Computed values

* B2 AlIr: DFT (PBEsol) volume 13.4 Å³ per atom
* monoclinic GeNi4Si3 (space group P21), P = 8 GPa: DFT (PBEsol) DOS within ~0.4 eV of E_F 0.264 states/eV per atom
* orthorhombic Hg3MgO4 (space group Amm2): DFT (PBEsol) volume 16.6 Å³ per atom
* cubic CoFeGeV (space group F-43m), uniaxial strain ε = -0.75% along [111]: DFT (PBEsol) total magnetic moment per atom 0.48 Bohr magnetons per atom [experimental value: unstrained CoFeGeV (alloy, Im-3m): saturation moment per atom = 0.4481 μB (100 K, magnetization isotherm to 3 T)]
* trigonal Se3TeW2 (space group P3m1): PBE+D3(BJ) cell parameter a 3.333 Å, unit-cell parameter c 13.03 Å, density 9.701 g cm⁻³, mean nearest-neighbour (NN) spacing 2.570 Å
* orthorhombic O6RbSeTe (space group Imma): DFT (r2SCAN) (remark: doubtful: it includes the strain energy of another functional's geometry) E_form -1.07 eV/atom
* cubic CNb: revPBE bulk modulus B_0 298 GPa [experimental value: bulk modulus = 300 GPa (room-temperature experiment of Brown et al. 1966)]
* HfTiO4 (space group I-4m2), +2% uniaxial strain along [001], other dimensions held: DFT (PBEsol) mean nearest-neighbour (NN) spacing 1.990 Å, min. Hf–1NN distance 2.021 Å, longest Hf bond length in the first coordination shell 2.151 Å
* trigonal As2B2InP (space group P3m1): MACE-MPA-0 (machine-learned potential) E_form 0.14 eV/atom
* NaFeHf2O6 (space group Amm2): LAK (remark: not the ground state; doubtful) m_e* 4.97 m_0
* Cd2GaIn3O8 (space group R-3m), on the lattice of Zn2GaIn3O8: DFT (PBEsol) theoretical direct band gap 1.373 eV
* tetragonal AgInO8W2 (space group I-4): PBEsol+U (remark: doubtful) hole effective mass m_h* harmonically averaged over directions 8.359 m_0